Calculated properties

| Formula | Symmetry | Case | Theory | Remark | Theoretical band gap [eV] | lab value |
|---|---|---|---|---|---|---|
| TaWNbAsP2 | Cm | - | SCAN | - | 0.0 | - |
| monoclinic ordered Ge$_{0.5}$Si$_{2.5}$N$_4$ | Pm, no. 6 | -0.75% biaxial strain in the (001) plane | GGA-PBE | - | 4.0 | - |
| cubic perovskite CsCdF3 | - | - | RPBE | - | 3.6 | - |
| hexagonal ordered GaTe$_{0.5}$Se$_{0.5}$ | P$\bar{6}$m2, no. 187 | at 2 GPa | PBE0@PBE | - | 1.4 | GaTe0.5Se0.5 (alloy, monoclinic, C2/m): band gap 1.8 eV (nanostructure, photoluminescence) |
| orthorhombic Ti-Mo compound TiMo | Cmmm, no. 65 | at 16 GPa | LDA | - | 0.0 | - |
| MgSn2ZnO4 | P4mm | - | PBE+D3(BJ) | - | 1.3 | - |
| BiSbIBr$_5$ | - | freestanding sheet, +0.75% biaxial strain in its plane | HSE06@PBE | - | 3.2 | - |
| GeSe | - | sheet, +4.8% uniaxial strain along a shortest lattice vector, other dimensions held | GGA-PBE | - | 0.9 | - |
| trigonal InGaAlAs$_3$ (indium gallium aluminum arsenide) | P3m1, no. 156 | - | HSE06@PBE | - | 0.9 | - |
| monoclinic SiGeP$_2$O | P2$_1$, no. 4 | - | BLYP | - | 1.3 | - |
| TmHg | Pm-3m | - | RPBE | - | 0.0 | - |
| trigonal Ge$_2$Sc$_2$Te$_5$ | P$\bar{3}$m1, no. 164 | - | rVV10 | - | 0.7 | - |
| cubic Rb$_2$TlBiCl$_6$ (rubidium thallium bismuth chloride) | Fm$\bar{3}$m, no. 225 | - | HSE06@PBE | - | 2.4 | - |
| Ba3Ga3Si2NbO14 | P321 | - | HSE06@PBE | - | 5.6 | - |
| monoclinic ordered Ti$_{0.75}$Zr$_{0.25}$N | C2/m, no. 12 | - | r²SCAN | - | 0.0 | - |
| orthorhombic VNi$_3$Si$_8$ (vanadium nickel silicide) | Cmmm, no. 65 | - | GGA-PBE | - | 0.0 | - |
| YScTaNbO8 | P2 | - | GGA-PBEsol | - | 3.7 | - |
| cubic Ga$_4$As (gallium arsenide) | P$\bar{4}$3m, no. 215 | on the lattice of Ga4P | GGA-PBEsol | - | 0.0 | - |
| K2NiAs2 | Cmcm | - | LDA | - | 0.0 | - |
| rhombohedral ordered CdS$_{0.25}$Se$_{0.25}$Te$_{0.5}$ | R3m, no. 160 | - | GGA-PBEsol | doubtful: the gap is so narrow that the bands may be crossed or inverted | 0.0 | - |
| HfSnS$_2$Se$_2$ | - | freestanding sheet, -1.6% biaxial strain in its plane | GGA-PBEsol | - | 0.0 | - |
| triclinic HfTi$_5$N$_6$ (hafnium titanium nitride) | P$\bar{1}$, no. 2 | -2.4% biaxial strain in the (100) plane | r²SCAN | - | 0.0 | - |
| orthorhombic SnTeO$_4$ | Pnma, no. 62 | - | GGA-PBE | - | 1.5 | - |
| cinnabar-type HgSe | P3$_2$21, no. 154 | - | PBE+D3(BJ) | doubtful | 0.7 | HgSe (F-43m): band gap 0.0 eV (zero-gap material) |